{"compound": "KSbP2S6", "space_group": "P21, No. 4", "measured": "optical gap 2.9 eV (give or take 0.1, at room temperature, by diffuse reflectance, on a powder)", "method": "HISS", "computed Eg (HISS) [eV]": 3.50, "computed HISS minimum direct gap minus fundamental gap [eV]": 0.00}
{"compound": "LuCdCCl", "space_group": "P-3m1, No. 164", "method": "HISS", "computed Eg (HISS) [eV]": 2.65, "computed HISS minimum direct gap minus fundamental gap [eV]": 0.00}
{"compound": "Ca6La6O3(BO3)8", "space_group": "P-62m, No. 189", "method": "HISS", "computed Eg (HISS) [eV]": 7.61, "computed HISS minimum direct gap minus fundamental gap [eV]": 0.04}